When MgZn3Te4 [P3m1] is calculated with r2SCAN+D4, the calculated smallest direct gap is 1.897 eV. Experimentally, MgZn3Te4 (alloy, F-43m) has a band gap of 2.4 eV (UV-vis-NIR transmittance).

When Hf₄Se₈Te₂Ti [P3m1, trigonal] is calculated with rev-vdW-DF2, the energy of formation is -1.19 eV/atom.

We ran r²SCAN on Ru3Ga2B2 [Cmmm] (+1.2% uniaxial strain along [001]) and found that its lattice constant a is 3.032 Å, its lattice constant b is 17.77 Å, its lattice constant c is 2.950 Å, its density is 9.702 g/cm³, its mean distance to the nearest neighbour is 2.252 Å and its shortest distance from Ru to its first shell of neighbours is 2.274 Å.

When HLaO [R3̄m, rhombohedral] is calculated with RS-DDH, the calculated smallest direct gap is 5.287 eV.

When Al₄CuRh₃ [Pmmm, orthorhombic] is calculated with vdW-DF-cx (remark: doubtful: it includes the strain energy of another functional's geometry), the energy of formation is -0.84 eV/atom.

We ran WC on AgGeInS₄ [I4̄, tetragonal] and found that its mean electron mass is 0.23 m_e.

We ran GFN1-xTB (tight binding) on S₂Se₂TiW [P3̄m1, trigonal] ((0001) plane strained biaxially by +1%, remaining dimensions unchanged) (remark: doubtful: it relaxed to a cell whose proportions differ from the given one's by over 8%) and found that its density of states within about 0.4 eV of the Fermi level is 0.634 states/eV per atom, its energy relative to the unstrained cell is 2.080 meV/atom and its mean in-plane stress, positive in tension is 1.760 GPa.

We ran PET-MAD-S 1.6 (machine-learned potential) on AlLaO₅Ti [C2/c, monoclinic] ((001) in-plane biaxial strain of -1.5%) and found that its volume is 12.3 Å³/atom.

We ran HSE06 on GaLaY₃Zn₃ [R3̄m, rhombohedral] (R3̄m-ordered, unlike-pair fraction 25%) and found that its density of states within about 0.4 eV of the Fermi level is 0.657 states/eV per atom.

When Co₃FeIn₄Ti₈ [P1, triclinic] (12 GPa) is calculated with HSE06, the volume is 15.3 Å³/atom.

We ran optPBE-vdW on AlMn₂ [I4/mmm, tetragonal] ((110) in-plane biaxial strain of -0.5%) and found that its calculated band gap is 0.00 eV.

We ran vdW-DF3-opt2 on BaO₃Sr₃ [Ima2, orthorhombic] (remark: doubtful: it includes the strain energy of another functional's geometry) and found that its energy relative to the R3m order is 3.944 meV/atom.

We ran r²SCAN on Co₃Ni₂Pt [P2/m, monoclinic] (uniaxial strain ∥ [010]: +2.25%) and found that its calculated band gap is 0.00 eV.

When Al₂AsIn₃Sb₄ [C2, monoclinic] is calculated with MACE-MPA-0+D3(BJ) (machine-learned potential), the lowest optical phonon at the zone centre (negative if imaginary) is 55.65 cm⁻¹.

We ran GGA-PBEsol on Ag₈Li [P3̄m1, trigonal] (-2.25% strain along [0001], no Poisson relaxation) and found that its calculated band gap is 0.00 eV.

We ran HSE06 on SSn₅Te₄ [Imm2, orthorhombic] ((100) in-plane biaxial strain of +3%) and found that its calculated smallest direct gap is 0.585 eV.

When OTl₂ [R3̄m, rhombohedral] is calculated with HSE06+D3(BJ), the calculated band gap is 1.04 eV.

When MgAu2SiS4 [I-42m] is calculated with N12, the lowest optical phonon at the zone centre (negative if imaginary) is -43.88 cm⁻¹.

When C₃Mo₂Ti₂ [R3̄m, rhombohedral] is calculated with PBEsol+DMFT, the largest lasting moment of a d shell in the paramagnet is 0.103 μB, the largest instantaneous moment of a d shell is 1.726 μB and the mass enhancement of the quasiparticles is 1.115.

We ran HSE06 on TiWAl10 [P312] (+1.5% biaxial strain in the (0001) plane) and found that its calculated band gap is 0.00 eV.

When Al₃Cu₂Ru [P3̄m1, trigonal] is calculated with SevenNet-l3i5 (machine-learned potential) (remark: without LO-TO splitting), the top optical phonon is 297 cm-1.

We ran r²SCAN on AsCd₂P₃PbSn [P1, triclinic] (lattice parameters set to Cd₂SnPbP₃Sb values) and found that its mean distance to the nearest neighbour is 2.604 Å and its mean distance from the As site to its 4 nearest neighbours is 2.704 Å.

We ran GGA-PBEsol on Cu₅FeZr₆ [Immm, orthorhombic] and found that its volume is 16.5 Å³/atom.

When Co₂Ge₃W [P4̄m2, tetragonal] is calculated with GGA-PBEsol, the volume is 14.5 Å³/atom.